PBE0 gives tetragonal GaAl2N3 in I-4m2, No. 119 (-4.5% uniaxial strain along [001], other dimensions held) a theoretical band gap of 5.25 eV. As measured, GaAl2N3 (alloy, P63mc) has a band gap of 4.87 eV (film, optical transmittance and reflectance).

HISS gives InGaAl3P5 in R3m a theoretical band gap of 2.09 eV.